Calculated properties

## Si4Sb [R-3m]
r2SCAN+rVV10 results
density: 3.35 g/cm³
cohesive energy: 4.35 eV/atom

## NiGa [P213]
r2SCAN+rVV10 results
density: 8.81 g/cm³
energy above competing phases: -1 meV/atom
cohesive energy: 4.38 eV/atom
states at Fermi level: 0.34 per eV per atom

## UOI4 [I4/m]
r2SCAN+rVV10 results
density: 5.75 g/cm³
energy above competing phases: 80 meV/atom
cohesive energy: 3.75 eV/atom

## SnCaSr2S4 [P2/m]
r2SCAN meta-GGA results
density: 3.70 g/cm³
energy above competing phases: 58 meV/atom
cohesive energy: 4.51 eV/atom

## Ru2SrGeSi [Fdd2]
r2SCAN meta-GGA results
density: 6.51 g/cm³
cohesive energy: 5.24 eV/atom
states at Fermi level: 0.22 per eV per atom

## VK3O4 [I-43m]
r2SCAN meta-GGA results
volume: 17.5 Å³/atom
lab value: VK3O4 (I-42m): volume = 17.82 Å³/atom (diffraction)

## IrRhFe [Cmmm]
r2SCAN meta-GGA results
energy of formation: -0.11 eV/atom

## MgCl2 [Pa-3]
HSE06 hybrid DFT results
theoretical least direct gap: 5.69 eV
lab value: MgCl2 (R-3m): band gap = 9.2 eV

## BiBa3O3Br3 [R3m]
HSEsol results
net moment: 0.00 μB/atom

## B3 BeS
HSE06 hybrid DFT results
theoretical band gap: 4.07 eV
lab value: band gap = 5.5 eV

## BaSr2MgSi2O8 [P-3m1]
r2SCAN meta-GGA results
energy of formation: -3.27 eV/atom

## CaPtAu2Si [P4/nmm]
r2SCAN meta-GGA results
bulk modulus: 108 GPa

## NiSrSi [P213]
r2SCAN meta-GGA results
energy of formation: -0.55 eV/atom

## V2ZrS4 [C2/m]
r2SCAN+D4 results
volume: 18.5 Å³/atom

## B1 CeN
DFT (PBEsol) results
volume: 15.5 Å³/atom
lab value: volume = 15.73 Å³/atom (diffraction)

## C15b Ni4MgY
r2SCAN meta-GGA results
bulk modulus: 134 GPa

## NiPCl8 [F-43m]
r2SCAN+rVV10 results
net moment: 0.00 μB/atom

## Be2MgP2 [P-3m1]
HSE06 hybrid DFT results
net moment: 0.00 μB/atom

## TlTaS3 [Pnma]
r2SCAN+rVV10 results
density: 6.96 g/cm³
energy above competing phases: -36 meV/atom
cohesive energy: 4.94 eV/atom

## Cu2SnS3 [Cc]
HSE06 hybrid DFT results
theoretical band gap: 0.58 eV

## LiBO2 [Pna21]
r2SCAN meta-GGA results
mean linear thermal expansion at 300 K in the full quasi-harmonic approximation by r2SCAN: 7.1 10⁻⁶/K
share of the positive part of the expansion at 300 K that modes with a negative Grüneisen parameter cancel, by r2SCAN: 1 %

## FeNi3 [R-3m]
r2SCAN meta-GGA results
net moment: 1.31 μB/atom
lab value: Fe0.25Ni0.75 (Pm-3m): saturation moment per atom = 1.22 μB (single crystal, 300 K, atomically ordered, volume magnetization)

## Rb4Te [Pm-3m]
DFT (PBE) results
volume: 74.8 Å³/atom

## Fe2CdF6 [C2/m]
r2SCAN+U results
density: 4.73 g/cm³
energy above competing phases: 44 meV/atom

## SnCsBrCl2 [P4/mbm]
HSE06 hybrid DFT results
theoretical band gap: 1.15 eV
lab value: SnCsBrCl2 (alloy, Pm-3m): band gap = 2.42 eV (diffuse reflectance)

## MnSrGe [Amm2]
r2SCAN meta-GGA results
remark: the magnetic order is undecided
largest atomic moment: 4.04 μB
magnetisation: 0.22 T
size of the spin polarisation at Fermi level: 2 %
lead of parallel spins over the best other order: -148 meV per magnetic atom
lab value: MnSrGe (P4/nmm): ordered moment = 3.29 μB (for Mn, at a low temperature, by neutron diffraction)

## Sr2BaBN3 [P4/mmm]
HSE06 hybrid DFT results
theoretical band gap: 0.79 eV

## MoPo2 [P63/mmc]
r2SCAN+D4 results
density: 10.11 g/cm³
energy above competing phases: 68 meV/atom

## cristobalite-type BPO4 [I-4]
GW (G0W0 from r2SCAN) results
theoretical band gap: 11.26 eV

## Co2CsSe2 [I4/mmm]
r2SCAN+rVV10 results
volume: 22.7 Å³/atom

## Fe2VS4 [Pc]
r2SCAN+rVV10 results
energy of formation: -0.77 eV/atom

## Na2H2S3O10F2 [P2/c]
r2SCAN meta-GGA results
electronic permittivity by r2SCAN: 2.09